Simulation summary

crystal & space group & theory & remark & formation energy [eV per atom] & lab value \\
\hline
tetragonal Sr$_{2}$TiRuO$_{6}$ & No. 87 & GGA-PBEsol & - & -2.60 & - \\
monoclinic ZrSn$_{3}$O$_{8}$ & No. 3 & r²SCAN & - & -2.30 & - \\
tetragonal LaCo$_{2}$B$_{2}$ & No. 139 & GGA-PBE & doubtful: it includes the strain energy of another functional's geometry & -0.48 & - \\
FeRu3PtNi3 & P-4m2 & r²SCAN & doubtful: it includes the strain energy of another functional's geometry & 0.08 & - \\
cubic Ca$_{2}$MgOsO$_{6}$ & No. 225 & GGA-PBEsol & - & -2.23 & - \\
orthorhombic CsInCl$_{2}$ & No. 63 & PET-MAD-S 1.6 (machine-learned potential) & - & -1.56 & - \\
hexagonal TiNbN$_{2}$ & No. 187 & PET-OMAD-S (machine-learned potential) & - & -1.63 & - \\
orthorhombic Ru$_{3}$Co & No. 44 & revTPSS & doubtful: it includes the strain energy of another functional's geometry & 0.11 & - \\
hexagonal In$_{3}$CuS$_{3}$Te$_{2}$ & No. 189 & GGA-PBEsol & - & -0.13 & - \\
tetragonal Sr$_{5}$Zn$_{4}$Al & No. 123 & r²SCAN & doubtful: it includes the strain energy of another functional's geometry & -0.15 & - \\
monoclinic MoTi$_{2}$Se$_{6}$ & No. 12 & rev-vdW-DF2 & doubtful: it includes the strain energy of another functional's geometry & -0.89 & - \\
CdZnSe2 & P-4m2 & rev-vdW-DF2 & - & -0.62 & - \\
rutile-type RhO$_{2}$ & - & GGA-PBE & - & -0.84 & formation enthalpy -245 kJ/mol (extrapolated from measurements at 850 to 1,050 K, at 298 K, from a solid-state electrochemical cell's emf) \\
Heusler MnNi$_{2}$Sb & No. 225 & GGA-PBEsol & - & -0.10 & - \\
Pb3HfTi2O9 & Cmmm & GGA-PBEsol & - & -2.40 & - \\
rhombohedral GaIn$_{6}$As$_{5}$Sb$_{2}$ & No. 160 & r²SCAN & doubtful: it includes the strain energy of another functional's geometry & -0.31 & - \\